First-principles data

At the hybrid DFT (HSE06) level, K2BaGa4Si8Te24 (P222) shows a theoretical lowest direct bandgap of 0.86 eV.

At the DFT (r2SCAN) level, NiGeTe(210) (P213) (spin polarization neglected) shows a surface energy of 0.7 J/m2.

At the DFT (r2SCAN) level, Al5Si (Cmmm) shows a formation energy from the elements of 0.1 eV atom⁻¹.

As measured, NaReO4 (I41/a) has a formation enthalpy of -1042 kJ/mol (298.15 K). According to r2SCAN+rVV10, NaReO4 (sodium rhenate(VII)) (I41/a) has a formation energy from the elements of -2.0 eV atom⁻¹.

According to hybrid DFT (HSE06), Na2BaBi3TcO13 (P-3) has a theoretical energy band gap of 2.7 eV.

As measured, MgSiP2 (I-42d) has a volume of 20.65 Å³/atom (diffraction). According to DFT (r2SCAN), MgSiP2 (magnesium silicon diphosphide) (Pna21) has a mean atomic volume of 21 Å³ per atom.

According to r2SCAN+rVV10, quasi-harmonic to first order, SiB6CP6 (R3m) has a mean linear thermal expansion coefficient at room temperature from r2SCAN of 3.1 ×10⁻⁶ K⁻¹, a mean linear CTE (300–1000 K, r2SCAN) of 5.0 ×10⁻⁶ K⁻¹, an average Grüneisen parameter at room temperature (r2SCAN) of 0.76 and an isochoric temperature derivative of pressure at room temperature from r2SCAN of 1.58 MPa/K.

At the DFT (r2SCAN) level, Mn2In2Ti4N5 (P-3m1) shows a formation energy from the elements of -1.3 eV atom⁻¹.

At the DFT (r2SCAN) level, ReMn3Co8Ge4 (Pm-3m) shows a formation energy from the elements of -0.2 eV atom⁻¹.

According to r2SCAN+rVV10, GaAl2BC3 (P63mc) has a theoretical energy band gap of 1.6 eV.

At the r2SCAN+rVV10 level, Hf5Pt2Cu3In3Sn2 (R3m) shows a decomposition energy (negative if stable) of 35 meV per atom and a cohesive energy of the solid of 5.42 eV atom⁻¹.

According to r2SCAN+rVV10, Ba2La8Al2BiO3Te (Cmmm) has a ρ of 6.34 g/cm3, a decomposition energy (negative if stable) of 53 meV per atom, a cohesive energy of the solid of 5.11 eV atom⁻¹ and a DOS(E_F) of 0.73 per eV per atom.

According to DFT (r2SCAN), NaWO3F (Cmc21) has a magnetic moment per atom of 0.0 Bohr magnetons per atom.

According to r2SCAN+rVV10, Mg4CdS5(132) (I-4) has a surface energy of 0.7 J/m2.

According to r2SCAN+rVV10, Nb5Tl2Te2 (I4/mmm) has a mean atomic volume of 23 Å³ per atom.

According to r2SCAN+rVV10, Cs2Ba17Ti2O20 (P4mm) has a formation energy at a particle size of 5 nm of -2.686 eV atom⁻¹.

At the hybrid DFT (HSE06) level, LaMoN3 (R3c) shows a theoretical energy band gap of 2.0 eV.

According to r2SCAN+rVV10, Sr2Ag2SeSF2 (P4mm) has a theoretical energy band gap of 1.6 eV.

According to the study of adsorption in BEEF-vdW (on RPBE's structures), RbTa8C4Se8(0001) (P-3m1) (slab: large) has a BEEF-vdW error estimate for E_ads(O) of 0.13 eV.

At the DFT (r2SCAN) level, KHf2TiN4 (R3m) shows a ρ of 8.24 g/cm3, a decomposition energy (negative if stable) of 117 meV per atom, a cohesive energy of the solid of 6.25 eV atom⁻¹ and a DOS(E_F) of 0.27 per eV per atom.

According to DFT (r2SCAN), V2FePd3 (P4/mmm) (no spin) has a ρ of 9.84 g/cm3, a cohesive energy of the solid of 4.49 eV atom⁻¹ and a DOS(E_F) of 0.848 per eV per atom.

As measured, UO3 (Pm-3m) has a band gap of 2.17 eV (experimental value quoted from Idriss). According to hybrid DFT (HSE06), ReO3-type uranic oxide has a theoretical energy band gap of 3.2 eV.

According to DFT (r2SCAN), RhIrP(101) (Pnma) has a surface energy of 1.7 J/m2.

According to DFT (r2SCAN), La2NiGa2(100) (Cmcm) (spin polarization neglected) has a surface energy of 1.1 J/m2.

At the DFT (r2SCAN) level, Li32ScHf15N31(001) (Cm) shows a surface energy of 0.5 J/m2.

At the DFT (r2SCAN) level, AlTi2O5F (I4/m) shows a bulk modulus B of 137 GPa.

At the DFT (r2SCAN) level, Sr3In (Fm-3m) shows a mean atomic volume of 40 Å³ per atom.

According to hybrid DFT (HSE06), SrGd7Sc8HO15 (Cm) has a magnetic moment per atom of 0.2 Bohr magnetons per atom.

At the r2SCAN+rVV10 level, Pt2CuAl(111) (I4/mmm) shows a work function Φ of 4.8 eV.

At the the study of doping limits (r2SCAN, against HSE06's band edges) level, CuAlSiSe4 (I-4) shows an E_F − E_V at the p-type doping limit of 0.37 eV, an upper limit of the Fermi level under n-type doping, measured down from the CBM of 1.52 eV and a lower of the two doping limits, each measured into the gap from its band edge of 0.37 eV.

At the hybrid DFT (HSE06) level, LaAl3C3 (Pnma) shows a theoretical energy band gap of 0.4 eV.

According to DFT (r2SCAN), KZr2O2N (P63/mmc) (spin polarization neglected) has a bulk modulus B of 131 GPa.